## Ba2TiSnO6 (space group P4/mmm), +2% biaxial strain in the (001) plane, other dimensions held
r2SCANh results
theoretical bandgap: 2.95 eV

## AlBN₂ (space group P6̄2m)
LDA results
theoretical bandgap: 2.46 eV

## NaLiB2O4 (space group I-4), I-4 order with 33% unlike pairs
LAK results
theoretical bandgap: 7.58 eV

## HfN₆Ti₂Zr₃ (space group Cm), biaxial ε_∥ = +1%, (001) plane
RPBE results
theoretical bandgap: 0.00 eV

## Au₂Bi (space group P6₃/mmc), at p = 0.5 GPa
WC results
theoretical bandgap: 0.00 eV
lab value: Au2Bi (phase not stated) at ambient pressure: band gap 0 eV (a metal, no gap)

## L12 MnZn₃, at the lattice parameters of VZn₃
r2SCAN results
theoretical bandgap: 0.00 eV

## BiSSbTe₂ (space group R3m), biaxial ε_∥ = +2%, (0001) plane
PBEsol+D3(BJ) results
theoretical bandgap: 0.18 eV

## InTe (indium monotelluride), nanosheet, biaxially strained in plane by +1%
HSE03 results
theoretical bandgap: 1.64 eV

## PtNiTe2 (space group P-3m1), +1.5% uniaxial strain along [1-100]
r2SCAN results
theoretical bandgap: 0.00 eV

## B₂CNi₂Pr (space group I4/mmm), biaxial ε_∥ = +2.4%, (110) plane
PBE results
theoretical bandgap: 0.00 eV
lab value: unstrained B2CNi2Pr (I4/mmm): band gap 0 eV (metallic, no gap)

## HfS₂Se₂Sn (space group P3m1), -4.5% (0001) biaxial strain, out-of-plane dimension fixed
PBEsol0 results
theoretical bandgap: 1.41 eV

## AlAs₃In₂ (space group P3m1)
HSE06 results
theoretical bandgap: 1.12 eV

## Ge₄NiPtRu₂ (space group Pm), uniaxially strained by +2% along [100]
PBEsol results
theoretical bandgap: 0.00 eV

## MnBi (manganese bismuth) (space group P6₃/mmc), ferromagnetic (101̄0) sheets with alternating magnetization
RPBE results
theoretical bandgap: 0.00 eV
lab value: MnBi (low-temperature phase, NiAs type, P63/mmc): band gap 0 eV (metallic, no gap)

## YAl2N3 (space group P-3m1)
r2SCAN results
theoretical bandgap: 0.97 eV

## GeSiN2O (space group Cm)
GLLB-SC results
theoretical bandgap: 5.59 eV

## HfSiO4 (space group I41/amd)
r2SCAN results
theoretical bandgap: 6.06 eV
lab value: HfSiO4 (amorphous): band gap 6.0 eV

## ordered Sn₀.₂₅Ge₁.₇₅Pb (space group Cm)
r2SCAN results
theoretical bandgap: 0.00 eV

## Co₃Fe₂Pd₃ (space group P4mm), at the lattice parameters of Fe₂Co₃Ni₃
MS2 results
theoretical bandgap: 0.00 eV

## BaSrNb2O6 (space group Fm-3m)
WC results
theoretical bandgap: 0.00 eV

## PtNiS2 (space group R3m)
r2SCAN+rVV10 results
theoretical bandgap: 0.00 eV

## Cu₅Pd (space group C2/m), +1.6% (010) biaxial strain, out-of-plane dimension fixed
PBE+SOC results
theoretical bandgap: 0.00 eV

## La₅O₉Y (space group P3m1), +1.5% (112̄0) biaxial strain, out-of-plane dimension fixed
PBE0@PBE results
remark: doubtful
theoretical bandgap: 6.50 eV

## HfO₆Si₂ (space group C222), at p = 3 GPa
HSE06 results
theoretical bandgap: 6.73 eV